Computed values

Task: estimate the rev-vdW-DF2 result for MnCr2O8 [P-3, No. 147] (120° spin-spiral state).
Answer: largest single-site spin moment (m_max) 2.477 μ_B and energy relative to the ferromagnetically initialized state 4.048 meV per Mn atom

Task: estimate the DFT-HSE06 result for ferrous oxide [P6_3/mmc, No. 194] (↑↑↓ spin order) (remark: doubtful: the cells may be in different spin or electronic states, so their differences needn't come from the stated change).
Answer: largest single-site spin moment (m_max) 3.619 μ_B
In the lab, FeO (Fm-3m) shows an ordered moment of 4.03 μB (for Fe, for the composition Fe₀.₉₉O, at 8 K, by neutron diffraction, on a powder).